Calculated properties

LiTaO$_3$ [P4/mbm, No. 127] by optB88-vdW => hole eff. mass (directional harmonic avg.) 1.818 m0
β-GaN by GW (G0W0@PBE) => calculated smallest valence-to-conduction band gap at the same k-point 2.425 eV; vs experiment: band gap 3.3 eV (zincblende, 0 K)
Mg$_2$CdZn$_5$Se$_8$ [R3m, No. 160], -3% biaxial strain in the (0001) plane by DFT (PBEsol) => calculated smallest valence-to-conduction band gap at the same k-point 0.972 eV
AlWCO [P3m1] by PET-OMAD-S (machine-learned potential) => elastic modulus C$_{11}$ 239.4 GPa, elastic modulus C$_{12}$ 254.6 GPa, elastic modulus C$_{13}$ 183.8 GPa, elastic modulus C$_{33}$ 252.9 GPa, elastic modulus C$_{44}$ -28.32 GPa
SnSiC$_2$ [P3m1, No. 156], -1.2% biaxial strain in the (0001) plane by DFT (PBE) => a-axis lattice constant 3.309 Å, c-axis length 16.59 Å, density ρ 5.412 g/cm³, avg. NN distance r$_{NN}$ 1.985 Å, minimum distance from Si to its nearest neighbors 1.861 Å, largest Si–ligand distance in the first coordination shell 2.003 Å
WMo$_3$S$_6$Se$_2$ [P3m1, No. 156] by PBE+D3(BJ) => volume per atom 17.9 Å³/atom
LaIn$_3$ [Pm$\bar{3}$m, No. 221] by DFT (PBE) => incompressibility 47 GPa
CaCrO$_4$ [I4$_1$/amd, No. 141], -1.5% biaxial strain in the (001) plane by mBJ => effective mass of electrons 2.20 m0
LuNi$_2$P$_2$C [I4/mmm, No. 139] by DFT (PBE) => density ρ 7.643 g/cm³, avg. NN distance r$_{NN}$ 2.032 Å, a-axis lattice constant 3.661 Å, c-axis length 11.88 Å, mean distance between the P site and its first-shell neighbors 1.727 Å
Cu$_6$GaSn [Pmm2, No. 25] by DFT (PBEsol) => a-axis lattice constant 4.240 Å, length of lattice vector b 5.339 Å, c-axis length 4.577 Å, density ρ 9.129 g/cm³, avg. NN distance r$_{NN}$ 2.566 Å
Ti$_3$V$_3$GaGe [R3, No. 146] by PET-OMAD-S (machine-learned potential) => softest optical mode frequency at q = 0 (negative if unstable) 121.4 cm^-1
CdMnTe2 [Cm], +3% uniaxial strain along [100], other dimensions held by DFT (PBEsol) => maximum local spin moment 4.050 μ_B, stress along the uniaxial loading direction (positive for tension) 1.755 GPa
Sc$_2$TlP$_3$ [P$\bar{6}$m2, No. 187] by MACE-MPA-0 (machine-learned potential) => E$_{form}$ -0.72 eV/atom
CoMnNi [P3m1] by DFT (PBEsol) (remark: doubtful) => E$_{form}$ 0.04 eV/atom
VAlB$_4$ [Pmmm, No. 47] by LAK => density of states within about 0.2 eV of the Fermi energy 0.293 states/eV per atom
Nb$_3$FeCo$_3$B$_7$ [Cmcm, No. 63] by DFT (PBE) => volume per atom 9.3 Å³/atom
WSSe, isolated sheet, +0.8% biaxial strain in its plane by r2SCAN meta-GGA (remark: without LO-TO splitting) => maximum zone-center phonon frequency (no LO-TO splitting) 415 cm^-1
B2 LiHg by DFT (PBE) => volume per atom 18.9 Å³/atom; vs experiment: volume 17.76 Å³/atom (diffraction)
Sn4GeSi7 [Cm] by DFT-LDA => density of states within about 0.4 eV of the Fermi energy 0.142 states/eV per atom
NbRu$_2$Al [P4/mmm, No. 123], +6.75% shear strain between [110] and [001] by revPBE => softest optical mode frequency at q = 0 (negative if unstable) 153.0 cm^-1
Sr$_2$ZrTiO$_6$ [P4/mmm, No. 123], at 3 GPa by DFT (PBEsol) => calculated smallest valence-to-conduction band gap at the same k-point 2.482 eV
Rb$_4$Cd$_2$CS$_2$ [P4/mmm, No. 123] by DFT (PBE) => density ρ 3.771 g/cm³, avg. NN distance r$_{NN}$ 3.000 Å, a-axis lattice constant 5.142 Å, c-axis length 10.71 Å, average Rb-site bond length (5 nearest neighbors) 3.278 Å
HgSnCO [R3m], +1.8% shear strain between [1-100] and [0001] by DFT (PBE) (remark: doubtful) => largest Hg–ligand distance in the first coordination shell 2.468 Å
Bi$_2$STe$_2$, isolated sheet by PBE0@PBE => calculated E$_g$ 2.16 eV